| compound | symmetry | case | method | result | experimental value |
|---|---|---|---|---|---|
| GaAl3O6 | Ia-3 | - | r2SCANh | cell volume per atom 9.0 Å³ per atom | - |
| KGaSb2 | P42/mnm | - | r2SCAN+rVV10 | cell volume per atom 32.8 Å³ per atom | KGaSb2 (Cmce): volume = 31.97 Å³/atom (diffraction) |
| Rh2FeGa(110) surface | Fm-3m | - | r²SCAN | meta-GGA (r2SCAN) adsorption energy for *O 0.12 eV | - |
| LaCuBi2 | P4/nmm | (103) surface | r2SCAN+rVV10 | work function 3.92 eV | - |
| V2WCo3GaGe2 | Imm2 | - | r²SCAN | total magnetic moment per atom 0.00 μB/atom | - |
| MgNiAl6Nb2V6O32 | R3 | - | HSE | computed band gap E_g 2.46 eV | - |
| Ta2ReZn | Fm-3m | (311) surface | GGA-PBEsol | surface energy γ 2.36 J m-2 | - |
| ordered InSb0.75As0.25 | P-43m | - | r2SCAN+rVV10 | mass density 5.66 g/cm^3; formation energy with respect to competing phases 15 meV atom⁻¹; cohesive energy per atom 2.98 eV per atom | - |
| BaCu3MnN3 | P-6m2 | - | r²SCAN | cell volume per atom 14.8 Å³ per atom | - |
| AcPtPb | P-62m | - | r²SCAN | mass density 12.98 g/cm^3; formation energy with respect to competing phases -42 meV atom⁻¹; cohesive energy per atom 4.97 eV per atom; density of states at the Fermi energy 0.37 per eV per atom | - |
| B2AsP | P3m1 | - | r²SCAN | E_f -0.26 eV per atom | - |
| Co3SbTe3Se2 | P21 | - | r²SCAN | max. atomic moment 0.96 μ_B; saturation magnetic polarisation J_s 0.13 T; magnitude of the spin polarization at the Fermi level 100 %; ferromagnetic stabilization energy relative to the lowest competing magnetic order 54 meV per magnetic atom | - |
| Zr3Te4 | P63/m | - | r²SCAN | total magnetic moment per atom 0.00 μB/atom | - |
| Na2Ca(CO3)2 | P-4 | - | r²SCAN | mass density 2.27 g/cm^3; formation energy with respect to competing phases 61 meV atom⁻¹; cohesive energy per atom 5.39 eV per atom | Na2Ca(CO3)2 (nyerereite, Cmc21): density = 2.47 g/cm³ |
| MgSnO3 | Ibca | no spin | HSE | computed band gap E_g 3.90 eV | MgSnO3 (phase not stated): optical gap = 3.38 eV (film, direct allowed, spray-deposited from 1:1 Mg:Sn solution, annealed at 500 C, Tauc plot) |
| Si8C6O7 | P-31m | - | r2SCAN for the defects, against the other code's G0W0 band edges | p-type Fermi-level pinning energy relative to the G₀W₀ valence band maximum -0.41 eV; E_CBM(G0W0) − E_F at the n-type doping limit -0.34 eV | - |